First-principles data

HSE06 gives TiBa4O6 (R-3c) a calculated band gap E_g of 4.15 eV.

r²SCANh predicts that Ba2V2O7 (barium pyrovanadate) (P-1) has a calculated band gap E_g of 4.90 eV. As measured, it has a band gap of 3.09 eV (powder, UV-visible absorption edge).

HSE06 gives YGeTe4 (Cmc2_1) a calculated band gap E_g of 0.00 eV.

HSE06 gives HfAsH (P-6m2) (remark: without spin-orbit coupling) a calculated band gap E_g of 0.25 eV.

r²SCAN+rVV10 predicts that GaMgAgSe3 (C222) has a calculated band gap E_g of 1.07 eV.

HSE06 gives SnBeAg2Se4 (I-4) a calculated band gap E_g of 1.41 eV.

PBE0 gives HfAl2O5 (Cmcm) a calculated band gap E_g of 7.57 eV.

HSE06 predicts that Al2InP3 (Cc) has a calculated band gap E_g of 2.31 eV.

r2SCAN gives V2SiO5 (I41/amd) a calculated band gap E_g of 0.74 eV.

DD-RSH-CAM with spin-orbit coupling predicts that ordered BeSn0.5Ge0.5P2 (I-4) has a calculated band gap E_g of 1.66 eV.

HSE06 predicts that ordered CdSe0.5S0.5 (P-4m2) has a calculated band gap E_g of 1.71 eV.

HSE06 gives RhZnLa3S7 (P6_3) a calculated band gap E_g of 1.90 eV.